Task: estimate the HISS result for Ag2VAsO6 (P-1).
Answer: calculated bandgap 3.53 eV

Task: estimate the PBEsol result for Li2O (P42/mnm) (-3.6% biaxial strain in the (110) plane).
Answer: calculated bandgap 3.25 eV
Experiment gives unstrained Li2O (Fm-3m) a band gap of 8.0 eV.